Na$_{4}$Se$_{4}$Sn [P$\bar{4}$2$_{1}$c, tetragonal], (112) surface by r2SCAN+rVV10 -> E$_{surf}$ 0.4 J m-2
C$_{9}$GdHf$_{16}$N$_{36}$V [Cm, monoclinic] by r2SCAN meta-GGA -> calculated density 7.79 g/cc, energy relative to competing phases 34 meV per atom, energy of cohesion 6.81 eV per atom
CeThO4 [P-3m1] by r2SCAN+rVV10 -> calculated density 8.70 g/cc, energy of cohesion 7.64 eV per atom
Au$_{2}$PtRa$_{2}$ [Cmcm, orthorhombic] by r2SCAN meta-GGA -> bulk modulus B$_{0}$ 47 GPa
O$_{5}$V$_{2}$ [P4/nmm, tetragonal] by HSE06 hybrid DFT -> atomic volume 14 Å3/atom; vs lab value: O5V2 (Pmmn): volume 12.91 Å³/atom (diffraction)
AlO$_{5}$SiV [Pnma, orthorhombic], (010) surface by r2SCAN meta-GGA -> ionization potential (IP) 6.5 eV
AgAsO$_{3}$ [F$\bar{4}$3m, cubic], (331) surface by r2SCAN meta-GGA -> E$_{surf}$ 0.8 J m-2
CuGaO$_{4}$Sc [P2/m, monoclinic] by r2SCAN meta-GGA -> calculated density 5.17 g/cc, energy relative to competing phases 59 meV per atom, energy of cohesion 5.45 eV per atom
CHfNZr [R3m, rhombohedral] by r2SCAN meta-GGA -> calculated density 9.97 g/cc, energy relative to competing phases 8 meV per atom, energy of cohesion 7.66 eV per atom, total DOS at the Fermi energy 0.23 per eV per atom
GeVZr [P4/nmm, tetragonal] by r2SCAN meta-GGA -> atomic volume 17 Å3/atom
Al$_{2}$GaO$_{6}$Sc [Pna2$_{1}$, orthorhombic] by r2SCAN meta-GGA -> atomic volume 10 Å3/atom
Ge$_{3}$Nb$_{8}$SiTe$_{16}$ [P$\bar{1}$, triclinic] by HSE06 hybrid DFT -> calculated SOC-corrected band gap 0.20 eV
Nb$_{4}$O$_{11}$Tl$_{2}$ [P2$_{1}$/m, monoclinic] by r2SCAN meta-GGA -> bulk modulus B$_{0}$ 41 GPa
Er$_{4}$Ge$_{6}$Mg$_{7}$ [C2/m, monoclinic] by r2SCAN meta-GGA -> G-modulus 47 GPa, E-modulus 115 GPa
C$_{3}$Ta$_{2}$Ti [Immm, orthorhombic], H interstitial defect ($\mathrm{H_{i}}$) by r2SCAN meta-GGA -> H binding energy (one added atom) -1.62 eV, relaxation volume of one H interstitial 3.0 Å³, total magnetic moment of the cell with one extra H atom relative to the pristine cell 0.00 Bohr magnetons
CuIrTe$_{4}$ [P2$_{1}$/c, monoclinic], (201) surface by r2SCAN+rVV10 -> E$_{surf}$ 0.7 J m-2
AgOTi$_{2}$ [P$\bar{3}$m1, trigonal] by r2SCAN meta-GGA -> atomic volume 13 Å3/atom
FeCo2Al4 [I4/mmm] by r2SCAN meta-GGA -> ΔH$_{f}$ -0.3 eV per atom
Fe$_{5}$H$_{9}$O$_{49}$PbS$_{12}$ [P1, triclinic] by r2SCAN+U+rVV10 -> ΔH$_{f}$ -1.5 eV per atom
BCZr$_{2}$ [R$\bar{3}$m, rhombohedral] by r2SCAN meta-GGA -> net magnetic moment μ 0.0 Bohr magnetons per atom
CuHfTe$_{2}$ [P3m1, trigonal] by r2SCAN meta-GGA -> G-modulus 20 GPa, E-modulus 54 GPa
BiF$_{2}$I [P$\bar{3}$m1, trigonal] by r2SCAN+rVV10 -> ΔH$_{f}$ -1.8 eV per atom
BaN$_{5}$Zr$_{4}$ [C2/m, monoclinic] by r2SCAN meta-GGA -> calculated density 6.48 g/cc, energy relative to competing phases 169 meV per atom, energy of cohesion 6.49 eV per atom, total DOS at the Fermi energy 0.31 per eV per atom
BaBi$_{2}$Mg$_{2}$ [P$\bar{3}$m1, trigonal], (01$\bar{1}$1) surface by r2SCAN meta-GGA -> E$_{surf}$ 0.4 J m-2